1. K2InGaH4 (Amm2, no. 38): HSE06 highest phonon frequency at q = 0 for the cell used in the calculation 1602 cm⁻¹, KGaH2–KInH2 mixing energy (Cmcm endmembers as reference) 4.335 meV per atom
2. Rb2KZrOF5 (I4mm, no. 107): optPBE-vdW volume 19.7 Å³ per atom
3. PbBiO2F (P2_1/m, no. 11): PBEsol ε(0) 24.6
4. CsInW2O8 (P-3m1, no. 164), (10-10) in-plane biaxial strain of -3%: r2SCAN lowest zone-center optical phonon frequency (negative if imaginary) -54.93 cm⁻¹, average electronic part of the relative permittivity 2.770, mean long-wavelength refractive index 1.664
5. CsBaGaCl6 (P312, no. 149): N12-SX calculated minimum direct band gap 5.039 eV
6. Cs4BeSb2 (R-3m, no. 166): r²SCAN+D3(BJ)-ATM ε(0) 7.7
7. LaAlCl6 (Fm-3m, no. 225): DD-RSH-CAM (remark: doubtful: the k-points may have missed a band edge, or a crossing of bands) calculated E_gap 7.57 eV
8. Ta4NiCo (I422), +0.5% uniaxial strain along [001]: BEEF-vdW volume 15.7 Å³ per atom
9. Ag2CdPbTe4 (I-42m): LDA mean density of states in a window of roughly ±0.2 eV centred on E_F 0.226 states/eV per atom, polycrystalline shear modulus in the Voigt-Reuss-Hill approximation 12.34 GPa, VRH-averaged elastic modulus E 34.04 GPa, stiffness matrix element C11 57.24 GPa, stiffness matrix element C12 42.02 GPa, stiffness matrix element C13 42.18 GPa
10. Ga3PAsSb (Cm): PBEsol (remark: without LO-TO splitting) highest optical phonon frequency at Γ 348 cm⁻¹
11. Ga2PAs (Pmc2_1, no. 26): r2SCAN volume 21.5 Å³ per atom
12. Zr3Mo (Immm, no. 71): r2SCAN (remark: without LO-TO splitting) highest optical phonon frequency at Γ 191 cm⁻¹
13. LiSi (lithium monosilicide) (P3m1, no. 156): r²SCAN+D3(BJ) volume 16.6 Å³ per atom; vs observed: LiSi (I41/a): volume 15.70 Å³/atom (293 K, diffraction)
14. LaZnSi (P-6m2, no. 187), (0001) in-plane biaxial strain of +2%: PBEsol volume 22.3 Å³ per atom
15. HfPd2Pt (P4/mmm): PBEsol mean density of states in a window of roughly ±0.4 eV centred on E_F 0.334 states/eV per atom, highest phonon frequency at q = 0 for the cell used in the calculation 221.6 cm⁻¹, HfPd3–HfPt3 mixing energy (Pm-3m endmembers as reference) -19.98 meV per atom
16. AgGaSTe (I2_12_12_1, no. 24): PBEsol highest phonon frequency at q = 0 for the cell used in the calculation 313.5 cm⁻¹